Formula & Symmetry & Case & observed & Method & Result \\
\hline
ScNbGe2 & Pmn21 & +1.5% biaxial strain in the (100) plane & - & PBE & lattice parameter along the a axis 3.753 Å; lattice parameter b 7.174 Å; c-axis lattice parameter 5.371 Å; ρ$_{calc}$ 6.501 g/cm³; average nearest-neighbor distance 2.653 Å; smallest first-neighbour distance of scandium 2.717 Å \\
TaV3O8 & Amm2 & +1% uniaxial strain along [010] & - & PBEsol & lattice parameter along the a axis 5.904 Å; lattice parameter b 5.778 Å; c-axis lattice parameter 8.443 Å; ρ$_{calc}$ 5.324 g/cm³; average nearest-neighbor distance 1.820 Å; smallest first-neighbour distance of vanadium 1.679 Å \\
TbLuTe$_2$ & R$\bar{3}$m, rhombohedral & - & - & PBEsol & lattice parameter along the a axis 4.253 Å; c-axis lattice parameter 21.14 Å; ρ$_{calc}$ 8.860 g/cm³; average nearest-neighbor distance 3.002 Å \\
high quartz (silicon dioxide) & - & -1.5% biaxial strain in the (11-20) plane & unstrained SiO2 (high-temperature quartz, P6222): a = 5, c = 5.46 Å (high-temperature phase, above 573 C); unstrained SiO2 (β-quartz, P6222): density 2533 kg/m³ (high-temperature phase) & PBE & lattice parameter along the a axis 5.094 Å; c-axis lattice parameter 5.529 Å; ρ$_{calc}$ 2.374 g/cm³; average nearest-neighbor distance 1.626 Å; smallest first-neighbour distance of oxygen 1.625 Å; d$_{max}$ from O to its first coordination shell 1.630 Å \\
Sn2GeSi & Pmm2 & - & - & LDA & lattice parameter along the a axis 4.193 Å; lattice parameter b 4.253 Å; c-axis lattice parameter 6.035 Å; ρ$_{calc}$ 5.217 g/cm³; average nearest-neighbor distance 2.528 Å; smallest first-neighbour distance of silicon 2.460 Å \\
MgHgS2 & R3m & -1.2% biaxial strain in the (0001) plane & - & PBEsol & lattice parameter along the a axis 4.048 Å; c-axis lattice parameter 19.99 Å; ρ$_{calc}$ 5.076 g/cm³; average nearest-neighbor distance 2.466 Å; smallest first-neighbour distance of sulfur 2.445 Å; d$_{max}$ from S to its first coordination shell 2.529 Å \\
β-silicon nitride & - & at 20 GPa & Si3N4 (β, P63/m) at ambient pressure: a = 7.604 Å (X-ray diffraction), density 3.19 g/cm³ (x-ray diffraction) & PBEsol & lattice parameter along the a axis 7.438 Å; c-axis lattice parameter 2.848 Å; ρ$_{calc}$ 3.414 g/cm³; average nearest-neighbor distance 1.697 Å; smallest first-neighbour distance of nitrogen 1.694 Å; d$_{max}$ from N to its first coordination shell 1.704 Å \\
TeGeO4 & Cmmm & - & - & PBEsol & lattice parameter along the a axis 6.761 Å; lattice parameter b 6.812 Å; c-axis lattice parameter 3.105 Å; ρ$_{calc}$ 6.136 g/cm³; average nearest-neighbor distance 1.959 Å \\
fluorite-type cobalt disilicide & Fm$\bar{3}$m, cubic & +2% uniaxial strain along [111] & unstrained CoSi2 (Fm-3m): a = 5.365 Å; unstrained CoSi2 (fluorite, Fm-3m): density 4.94 g/cm³ (pycnometry) & PBE & lattice parameter along the a axis 5.373 Å; ρ$_{calc}$ 4.931 g/cm³; average nearest-neighbor distance 2.322 Å; smallest first-neighbour distance of cobalt 2.322 Å; d$_{max}$ from Co to its first coordination shell 2.341 Å; mean transverse strain ε$_{trans}$ -0.581 % \\
ordered Zr$_{0.2}$Ti$_{0.8}$N & C2/m, monoclinic & -2% uniaxial strain along [010] & - & PBEsol & lattice parameter along the a axis 10.12 Å; lattice parameter b 2.965 Å; c-axis lattice parameter 7.472 Å; ρ$_{calc}$ 6.018 g/cm³; average nearest-neighbor distance 2.080 Å; smallest first-neighbour distance of titanium 2.062 Å \\
SnTi$_2$O$_6$ & C2, monoclinic & +1% biaxial strain in the (001) plane & - & r2SCAN & lattice parameter along the a axis 9.857 Å; lattice parameter b 5.446 Å; c-axis lattice parameter 6.059 Å; ρ$_{calc}$ 3.170 g/cm³; average nearest-neighbor distance 1.825 Å; smallest first-neighbour distance of oxygen 1.807 Å \\
Zn$_5$CdS$_3$Se$_3$ & Cm, monoclinic & +3% biaxial strain in the (100) plane & - & LDA & lattice parameter along the a axis 18.97 Å; lattice parameter b 3.997 Å; c-axis lattice parameter 6.958 Å; ρ$_{calc}$ 4.899 g/cm³; average nearest-neighbor distance 2.377 Å; smallest first-neighbour distance of selenium 2.403 Å \\
Sc3In2Al3N8 & Cm & +0.75% biaxial strain in the (010) plane & - & PBE & lattice parameter along the a axis 9.886 Å; lattice parameter b 4.452 Å; c-axis lattice parameter 8.939 Å; ρ$_{calc}$ 5.279 g/cm³; average nearest-neighbor distance 2.101 Å; smallest first-neighbour distance of indium 2.232 Å \\
tantala & Cm, monoclinic & +1.6% uniaxial strain along [001] & unstrained Ta2O5 (phase not stated): density 8.24 g/cm³ & PBE & lattice parameter along the a axis 12.76 Å; lattice parameter b 7.058 Å; c-axis lattice parameter 7.324 Å; ρ$_{calc}$ 7.896 g/cm³; average nearest-neighbor distance 1.953 Å; smallest first-neighbour distance of tantalum 1.872 Å \\
YCrO4 & I41/a & -2% biaxial strain in the (001) plane & unstrained YCrO4 (I41/a): a = 5, c = 11.259 Å (synchrotron powder XRD) & PBE & lattice parameter along the a axis 4.939 Å; c-axis lattice parameter 11.57 Å; ρ$_{calc}$ 4.821 g/cm³; average nearest-neighbor distance 1.812 Å; smallest first-neighbour distance of yttrium 2.306 Å; d$_{max}$ from Y to its first coordination shell 2.433 Å \\
In$_7$Au$_4$Sb & Amm2, orthorhombic & - & - & PBEsol & lattice parameter along the a axis 4.642 Å; lattice parameter b 9.307 Å; c-axis lattice parameter 13.07 Å; ρ$_{calc}$ 10.07 g/cm³; average nearest-neighbor distance 2.822 Å; smallest first-neighbour distance of antimony 2.849 Å \\
W2Mo2SeTe7 & P3m1 & - & - & rev-vdW-DF2 & lattice parameter along the a axis 3.504 Å; c-axis lattice parameter 27.93 Å; ρ$_{calc}$ 8.564 g/cm³; average nearest-neighbor distance 2.704 Å \\
ordered Ga$_{0.25}$Al$_{0.75}$N & Cm, monoclinic & -1% biaxial strain in the (001) plane & - & PBEsol & lattice parameter along the a axis 11.33 Å; lattice parameter b 3.099 Å; c-axis lattice parameter 5.433 Å; ρ$_{calc}$ 4.066 g/cm³; average nearest-neighbor distance 1.889 Å; smallest first-neighbour distance of aluminum 1.876 Å \\
YTaBr7Cl & P1 & +1.2% biaxial strain in the (100) plane & - & PBE+D3(BJ) & lattice parameter along the a axis 6.483 Å; lattice parameter b 6.627 Å; c-axis lattice parameter 7.873 Å; ρ$_{calc}$ 4.413 g/cm³; average nearest-neighbor distance 2.537 Å; smallest first-neighbour distance of chlorine 2.404 Å \\
Al$_5$ScN$_6$ & R3, rhombohedral & +3% biaxial strain in the (11-20) plane & - & LDA & lattice parameter along the a axis 5.595 Å; c-axis lattice parameter 15.23 Å; ρ$_{calc}$ 3.274 g/cm³; average nearest-neighbor distance 1.908 Å; smallest first-neighbour distance of nitrogen 1.872 Å; d$_{max}$ from N to its first coordination shell 2.081 Å \\
Cs$_6$OBr$_4$ & R$\bar{3}$c, rhombohedral & +0.8% biaxial strain in the (0001) plane & - & PBE & lattice parameter along the a axis 14.12 Å; c-axis lattice parameter 17.55 Å; ρ$_{calc}$ 3.727 g/cm³; average nearest-neighbor distance 3.199 Å; smallest first-neighbour distance of cesium 2.908 Å; d$_{max}$ from Cs to its first coordination shell 2.908 Å \\
nickel dioxide & I4/m, tetragonal & - & - & PBE+D3(BJ) & lattice parameter along the a axis 9.491 Å; c-axis lattice parameter 2.847 Å; ρ$_{calc}$ 4.699 g/cm³; average nearest-neighbor distance 1.859 Å; minimum Ni–neighbor distance d$_{min}$ 1.841 Å \\
ordered W$_{0.75}$Mo$_{0.25}$Te$_2$ & Pm, monoclinic & - & - & PBE+D3(BJ) & lattice parameter along the a axis 6.275 Å; lattice parameter b 3.480 Å; c-axis lattice parameter 13.40 Å; ρ$_{calc}$ 9.465 g/cm³; average nearest-neighbor distance 2.736 Å; angle β between the conventional lattice vectors a and c 90.22 deg \\
CuPt-ordered In$_{0.5}$Ga$_{0.5}$As & - & - & - & PBEsol & lattice parameter along the a axis 4.155 Å; c-axis lattice parameter 20.43 Å; ρ$_{calc}$ 5.454 g/cm³; average nearest-neighbor distance 2.499 Å \\